monoclinic TiTa$_2$VS$_8$ in P2/m, #10 / HSE06+D3(BJ) / V/N: 18.0 Å^3/atom
cubic CsH in Pm-3m, #221, biaxially strained by +1% in the (111) plane / vdW-DF-C09 / V/N: 26.3 Å^3/atom [lab value: unstrained CsH (Fm-3m): volume 32.40 Å³/atom (diffraction)]
TlNiAlF6 in P312, +1.2% biaxial strain in the (0001) plane / HSE / V/N: 16.0 Å^3/atom
tetragonal Ni$_3$Pt$_4$Cu in P4/mmm, #123, under an applied pressure of 5 GPa / HSE (remark: doubtful) / V/N: 13.3 Å^3/atom
tetragonal Pd$_7$In in I4/mmm, #139 / MACE-MPA-0 (machine-learned potential) / V/N: 16.0 Å^3/atom
orthorhombic HgZn$_4$S$_3$Se$_2$ in Imm2, #44, biaxially strained by -2.4% in the (100) plane / HSE / V/N: 21.7 Å^3/atom
tetragonal ZrAgGe in P4/nmm, #129 / MACE-MPA-0 (machine-learned potential) / V/N: 18.7 Å^3/atom
cubic Na$_3$CaYS$_4$ in P-43m, #215 / PET-OMat-S (machine-learned potential) / V/N: 27.5 Å^3/atom
Hg2Mg5S4Se3 in R3m / HSE / V/N: 25.1 Å^3/atom
trigonal BaPbAu$_2$As$_2$ in P-3m1, #164, biaxially strained by +1.6% in the (11-20) plane / PET-OMAD-S (machine-learned potential) / V/N: 25.2 Å^3/atom
tetragonal Nb$_2$MoCo in P4/mmm, #123 / SCAN+rVV10 / V/N: 15.5 Å^3/atom
tetragonal CrZn$_3$ in I4/mmm, #139, without spin polarization / r²SCAN / V/N: 13.1 Å^3/atom
cubic Sc$_3$CdIr$_4$Rh$_4$Al$_4$ in P-43m, #215 / GGA-PBEsol / V/N: 14.6 Å^3/atom
Ga4Al3As7 in C2, C2 order with 62% unlike pairs / LDA / V/N: 22.5 Å^3/atom
rhombohedral Sn$_4$C$_3$O in R-3m, #166 / r²SCAN / V/N: 14.1 Å^3/atom
cubic Cd$_6$TiO$_8$ in Fm-3m, #225 / r²SCAN / V/N: 13.6 Å^3/atom
ZnSnSCl2 in Cmcm / rev-vdW-DF2 / V/N: 22.5 Å^3/atom
tetragonal Co in I4/mmm, #139 / EAM (force field) (remark: doubtful) / V/N: 11.1 Å^3/atom [lab value: Co (Fm-3m): volume 11.17 Å³/atom (diffraction)]
tetragonal Ti$_4$RuAu in P4/mmm, #123, uniaxially strained by +3.6% along [001] / PET-OMat-S (machine-learned potential) / V/N: 16.5 Å^3/atom
tetragonal RbMg$_4$Sb$_3$ in P4/mmm, #123, uniaxially strained by +0.5% along [001] / SevenNet-0 (machine-learned potential) / V/N: 32.2 Å^3/atom
tetragonal Au$_5$Cu$_3$ in P4/mmm, #123 / r2SCAN+SOC / V/N: 15.2 Å^3/atom
PbAu2GeO4 in I222 / MACE-MPA-0 (machine-learned potential) / V/N: 17.4 Å^3/atom
monoclinic Mg$_3$Zn$_2$CdS$_3$Se$_3$ in Cm, #8 / HSE / V/N: 23.8 Å^3/atom
tetragonal Hg$_3$WN$_4$ in I-42m, #121, uniaxially strained by +2% along [001] / GGA-PBEsol / V/N: 15.8 Å^3/atom